With DFT (PBEsol), we obtain for lithium aluminum iodide [I4̄] (remark: without LO-TO splitting) a highest zone-center phonon of 334 cm-1.
Calculations on MnAuCaSi₂ [I4̄m2] with N12 yield an elastic constant C13 of 71.23 GPa, an elastic constant C33 of 187.1 GPa, an elastic constant C44 of 64.03 GPa, a largest spin moment on one atom of 2.540 μB, a Poisson's ratio (Hill average) of 0.253 and a longitudinal speed of sound in a polycrystal of 4.869 km/s.
With hybrid DFT (HSE06), we obtain for Ag₅Ir₂ [C2/m] a lowest optical phonon at the zone centre (negative if imaginary) of 67.94 cm⁻¹.
With DFT (PBEsol), we obtain for Ge₄S₂SeTe [Cm] (2 GPa) (remark: without LO-TO splitting) a highest zone-center phonon of 260 cm-1.
With DFT (LDA), we obtain for Li₂KRbSe₂ [P4mm] a bulk modulus of 29 GPa.
With DFT (PBEsol), we obtain for Al₂ZnCa [R3̄m] a density of states within about 0.2 eV of the Fermi level of 0.417 states/eV per atom, a mean Fermi velocity of 6.585 10⁵ m/s, a shear modulus (Hill average) of 31.37 GPa, a Young's modulus (Hill average) of 77.58 GPa, an elastic constant C11 of 117.2 GPa and an elastic constant C12 of 28.71 GPa.
With DFT (r2SCAN), we obtain for NbSr₂O₄ [I4/mmm] (5 GPa) a lattice constant a of 3.968 Å, a lattice constant c of 12.55 Å, a density of 5.584 g/cm³, a mean distance to the nearest neighbour of 2.118 Å, a shortest distance from Sr to its first shell of neighbours of 2.378 Å and a longest distance from Sr to its first shell of neighbours of 2.378 Å.
With DFT (PBEsol), we obtain for Sn₂Zn₂S₃Se [Cm] a density of 5.094 g/cm³, a mean distance to the nearest neighbour of 2.411 Å, a lattice constant a of 14.89 Å, a lattice constant b of 3.828 Å, a lattice constant c of 6.290 Å and a β of the conventional cell of 98.89 °.
With PET-MAD-S 1.6 (machine-learned potential), we obtain for MoTi₂C₂Si [P3m1] (remark: without LO-TO splitting) a highest zone-center phonon of 641 cm-1.
With DFT (PBEsol), we obtain for B₃AlN₃As [Cm] (remark: without LO-TO splitting) a highest zone-center phonon of 984 cm-1.
With SevenNet-0 (machine-learned potential), we obtain for ZnFe₆Ge [P4/mmm] (+1.6% biaxial strain parallel to (001)) an energy relative to the unstrained cell of 2.285 meV/atom and a mean in-plane stress, positive in tension of 1.784 GPa.
With PET-OMAD-S (machine-learned potential), we obtain for zinc-blende aluminium antimonide (3 GPa) a volume of 27.6 Å³/atom. Experimentally, AlSb (F-43m) at ambient pressure has a volume of 28.86 Å³/atom (diffraction).
With DFT (PBEsol), we obtain for FeCuBaYO₅ [P4mm] (remark: not the ground state) a volume of 12.4 Å³/atom.
Calculations on TaCo2Al [Fm-3m] (-0.75% uniaxial strain along [110]) with DFT (r2SCAN) yield a magnetic moment of 0.50 μB/atom. Measurements on unstrained TaCo2Al (L2_1, Fm-3m) find a saturation moment per atom of 0.375 μB.
Calculations on Ca3Ag2Zn [Cmmm] with PET-MAD-S 1.6 (machine-learned potential) (remark: without LO-TO splitting) yield a highest zone-center phonon of 181 cm-1.
Calculations on CdHgSe2 [Cm] (-0.75% biaxial strain in the (001) plane) with PET-MAD-S 1.6+D3(BJ) (machine-learned potential) yield a volume of 28.7 Å³/atom.